crystal; symmetry; system; experiment; theory; remark; ionization potential [eV]
(11-20) MgZnO2 surface; #156; 9.9 Å film; -; HSE06@PBE; -; 7.2
(010) Na2Au2TeSe surface; #38; 9.3 Å film; -; HSE06 hybrid DFT; -; 5.8
(100) GaNbO4 surface; #12; 11.9 Å film; -; HSE06@PBE; -; 8.9
α-cristobalite SiO2; P43212; (001) surface, 7.0 Å film; SiO2 (amorphous): ionisation energy 9.4 eV; DFT (PBEsol); -; 8.1
GaSe; P-6m2; sheet, 3 layers; GaSe (P-6m2): ionisation energy 5.4 eV (ultraviolet photoemission in ultrahigh vacuum); HSE06@PBE; -; 5.7
WSe2; -; molybdenum replacing tungsten in a sheet, 1 in 12; -; DFT (PBE); -; 5.1
(001) scheelite-type HfGeO4 surface; -; 10.4 Å film; -; DFT-LDA; -; 7.8
Bi2In2As3Br3; -; neutral As-on-In antisite (next to 1 As and 5 Br) in a sheet, 20-atom cell; -; rVV10; doubtful; 5.5
ZrSn2Se6; -; 2D sheet; -; DFT (PBEsol); -; 5.8
(11-20) InGaZnO4 surface; #160; 8.4 Å film; -; r2SCAN meta-GGA; doubtful: the cell's symmetry or starting geometry may have kept it from a lower structure; 6.2
Al2NP; P3m1; (11-20) surface, 8.6 Å film; -; DFT-LDA; -; 5.1
(11-20) NaHFCl surface; #160; 6.1 Å film; -; PBE0@PBE; -; 8.3
(11-20) CdHgZn3S5 surface; #160; 3.9 Å film; -; r2SCAN meta-GGA; -; 6.2
(100) Ru2GaP surface; #4; 4.8 Å film; -; HSE06 hybrid DFT; doubtful: the step to a band edge, which was taken from another method's bands, may not hold here; 4.7
orthorhombic GeS; Pnma; sheet, 4 layers; GeS (orthorhombic (GeS-type, Pnma)): ionisation energy 5.7 eV (photoemission); optB86b-vdW; -; 5.0
(11-20) MgZnTe2 surface; #160; 4.4 Å film; -; DFT (PBEsol); -; 5.7
(100) Mg4ZnO5 surface; #12; 12.9 Å film; -; WC; -; 4.1
(010) GaAlNP surface; #8; 7.0 Å film; -; HSE06@PBE; -; 5.3
anatase HfO2; I41/amd; (110) surface, 7.1 Å film; -; r2SCAN+rVV10; -; 6.2
C; -; substitutional phosphorus dopant in a sheet, 1 in 32; -; r2SCAN meta-GGA; -; 4.6
(010) InGa2As3 surface; #44; 18.7 Å film; -; DFT (PBEsol); -; 4.8
WSTe; P63mc; sheet, 1 layer; -; PBE+D3(BJ); doubtful; 4.3
BiSbS3; -; 2D sheet; -; HSE06 hybrid DFT; -; 6.3
BiSbSTe2; #160; 2D sheet, 1 layer; -; HSE06 hybrid DFT; doubtful; 5.6
2H-WSSe; -; 2D sheet, 3 layers; -; HSE06 hybrid DFT; doubtful; 3.9
WMoO6; #6; 2D sheet, 2 layers; -; rev-vdW-DF2; doubtful; 7.9
(0001) In2S3 surface; #167; 11.9 Å film; -; DFT (PBE); -; 6.7
InGaSTe; Pmn21; (100) surface, 4.1 Å film; -; DFT (PBEsol); -; 5.4
rhombohedral GeSe; #160; 2D sheet, 1 layer; GeSe (orthorhombic (GeS-type, Pnma)): ionisation energy 5.47 eV (photoemission); DFT-LDA; doubtful; 6.1
LuScSbBi; -; (11-20) slab, about 9 Å thick, with As for the outermost Bi; -; HSEsol; -; 4.4
(11-20) AlGaO3 surface; #161; 9.7 Å film; -; DFT-LDA; -; 7.4
(001) LiAgF4 surface; #14; 12.1 Å film; -; HSE06@PBE; -; 10.2